DFT results

Q: What does DD-RSH-CAM+SOC give for FrLi3S2 (P-3m1)?
A: The theoretical VBM–CBM gap is 5.03 eV.

Q: What does r²SCAN give for Ba3Hf2PbO9 (No. 164)?
A: The theoretical VBM–CBM gap is 3.45 eV.

Task: estimate the BEEF-vdW result for cooperite (platinous sulfide) (+0.75% shear, axes [110] and [001]).
Answer: theoretical VBM–CBM gap 0.30 eV
In experiments on PtS (tetragonal, B17, P42/mmc), the band gap is 0.64 eV (polycrystal, thermal gap, p-type).

Q: What does HSE06 give for Sr2Cu2CoO2S2 (I4/mmm)?
A: The theoretical VBM–CBM gap is 0.00 eV.

Task: estimate the SG4 result for In3Al2AsN2P2 (No. 8).
Answer: theoretical VBM–CBM gap 0.00 eV

Task: estimate the DD-PBE0 result for GaGeO3 (No. 162) (-1.2% strain applied along the [11-20] axis).
Answer: theoretical VBM–CBM gap 4.92 eV

Q: What does HISS+SOC give for Na2CdSnTe4 (I-4)?
A: The theoretical VBM–CBM gap is 2.08 eV.

Q: What does TM give for Sc6Ga2O (Fm-3m) (on the lattice of Sc6Al2O)?
A: The theoretical VBM–CBM gap is 0.00 eV.

Q: What does r2SCAN+D3(BJ) give for MgZn2Te3 (Cmc21)?
A: The theoretical VBM–CBM gap is 2.27 eV.

Q: What does HSE06 give for YNiP2 (No. 119)?
A: The theoretical VBM–CBM gap is 0.00 eV.

Task: estimate the HSE06 result for GaBF4 (I-42m).
Answer: theoretical VBM–CBM gap 6.25 eV

Task: estimate the HSE06 result for Ti4MoWAl6 (No. 12) (+1.6% strain applied along the [010] axis).
Answer: theoretical VBM–CBM gap 0.00 eV

Task: estimate the HSE06 result for BeCd3S2Te2 (No. 8).
Answer: theoretical VBM–CBM gap 1.62 eV

Task: estimate the AM05 result for Ba3Lu4O9 (R32).
Answer: theoretical VBM–CBM gap 3.17 eV
In experiments on Ba3Lu4O9 (R3), the band gap is 5.64 eV (powder, diffuse reflectance).

Task: estimate the TPSSh result for half-Heusler ScPtSb (ε_biax = -2% in the (110) plane).
Answer: theoretical VBM–CBM gap 0.82 eV

Task: estimate the LDA result for Au3Ag2In (No. 187) (+1.5% shear, axes [11-20] and [0001]).
Answer: theoretical VBM–CBM gap 0.00 eV

Q: What does HSE06 give for TaRu (Pnma)?
A: The theoretical VBM–CBM gap is 0.00 eV.

Q: What does PBE0 give for CdPSeS2 (No. 12)?
A: The theoretical VBM–CBM gap is 3.26 eV.

Task: estimate the HSE06 result for TiTaNbC3 (No. 44).
Answer: theoretical VBM–CBM gap 0.00 eV

Q: What does LDA give for GaBP2 (No. 160) ((0001)-plane biaxial strain: +3%, cell clamped out of plane)?
A: The theoretical VBM–CBM gap is 0.56 eV.

Q: What does GW (G0W0@r2SCAN) give for InAl4As4Sb (Imm2)?
A: The theoretical VBM–CBM gap is 1.79 eV.

Q: What does PBEsol give for Sr3Ta2O8 (No. 166)?
A: The theoretical VBM–CBM gap is 4.14 eV.

Q: What does HSE06+D3(BJ) give for V2Se (No. 129)?
A: The theoretical VBM–CBM gap is 0.00 eV.

Task: estimate the MS-B86bl result for SnSi7 (No. 156) (ε_biax = +2.4% in the (0001) plane).
Answer: theoretical VBM–CBM gap 0.17 eV

Task: estimate the PBE0 result for ScZn2SbSO5 (P1).
Answer: theoretical VBM–CBM gap 3.70 eV

Q: What does PBEsol give for Li3Ti3Ir3Sn2Si (No. 44)?
A: The theoretical VBM–CBM gap is 0.98 eV.

Task: estimate the HSE06 result for RhAs (P63/mmc) (on the lattice of RhSb).
Answer: theoretical VBM–CBM gap 0.00 eV
Experiment gives unstrained RhAs (B31, Pnma) a band gap of 0 eV (a metal, no gap).

Task: estimate the PBEsol result for MoW3 (No. 71) (ε_biax = -1% in the (010) plane).
Answer: theoretical VBM–CBM gap 0.00 eV

Q: What does MGGAC give for Zn2Ga3AlO8 (No. 166) (ε_biax = +1.5% in the (0001) plane)?
A: The theoretical VBM–CBM gap is 3.67 eV.

Task: estimate the DD-RSH-CAM result for Mg3NiO4 (No. 221) (+3% strain applied along the [110] axis).
Answer: theoretical VBM–CBM gap 6.12 eV

Task: estimate the HSE06 result for m-hafnium(IV) oxide.
Answer: theoretical VBM–CBM gap 5.62 eV
Experiment gives HfO2 (P21/c) a band gap of 5.8 eV (monoclinic).

Task: estimate the HSE06 result for Ba2Ca2Sb2O (No. 139).
Answer: theoretical VBM–CBM gap 1.02 eV